- GaCo4LiO8 (R-3m, rhombohedral): r2SCAN+U calculated band gap 2.08 eV
- YScMg2B2 (P-4m2): HSE calculated band gap 0.00 eV
- Nb4MgLi2O8 (P2/m, monoclinic): r²SCAN calculated band gap 1.77 eV
- Li2SiO3 (Cmc21, orthorhombic): GW (G₀W₀@r2SCAN) calculated band gap 8.98 eV
- Ag2Zn2ThSiO12As2 (I41/acd, tetragonal): r²SCAN calculated band gap 2.09 eV
- CuHgTeBr (Pmma): HSE06+D3 calculated band gap 1.97 eV
- CdMg2Cl6 (C2/m, monoclinic): HSE06+D3 calculated band gap 5.73 eV
- ScK8S4 (F-43m, cubic): r2SCAN+rVV10 calculated band gap 0.00 eV
- LiAgAl2S4 (I-4): HSE06+D3 calculated band gap 3.99 eV
- B2P2O7F2 (R-3, rhombohedral): HSE calculated band gap 9.23 eV
- Ti3Sc4O12 (R3m, rhombohedral): DD-r2SCANH calculated band gap 4.60 eV
- Zr3O3N2 (Cmcm, orthorhombic): HSE calculated band gap 4.10 eV
- ZnCdTeS (Pca21, orthorhombic): HSE calculated band gap 2.10 eV
- Zn3Hg2Se5 (P21, monoclinic): HSE calculated band gap 1.32 eV
- Ag2ZnTiTe4 (I-42m): HSE calculated band gap 0.94 eV
- bulk Janus 3R-MoSeS: vdW-DF-cx calculated band gap 0.75 eV [lab value: MoSeS (P3m1): optical gap = 1.68 eV (film, 1 layer, photoluminescence)]
- ZrLiCsS3 (Cmcm, orthorhombic): HSEsol calculated band gap 2.09 eV
- Pd4Zn7MgO12 (P-4m2, tetragonal): r²SCAN calculated band gap 0.11 eV
- KNa3Li4O8 (P-3m1, trigonal): DD-r2SCANH calculated band gap 6.11 eV
- CsSbAs (C2/m): r2SCAN+rVV10 calculated band gap 0.62 eV
- VHf6N7 (R-3, rhombohedral): r²SCAN calculated band gap 0.00 eV
- Ga4CdP4S (R3m, rhombohedral): DD-r2SCANH with spin-orbit coupling calculated band gap 2.47 eV
- ThInKCl6 (P-62c, hexagonal): HSE calculated band gap 3.61 eV
- PrRb2SbSe4 (P21/m, monoclinic): r2SCAN+rVV10 (remark: 4f levels left out) calculated band gap 0.93 eV